Simulation summary

revPBE gives AlGaCu₂O₄ (#164) a calculated largest energy gap near the Fermi level of 1.440 eV and a calculated HOMO-LUMO gap of 1.440 eV. As measured, CuAl0.5Ga0.5O2 (alloy, R-3m) has a band gap of 2.84 eV (optical absorption). PBE gives neutral Sn_Se in a sheet of SnSe₂ (+0.5% in-plane biaxial strain, 36-atom supercell) (remark: doubtful) an E_vac − E_CBM of 5.19 eV.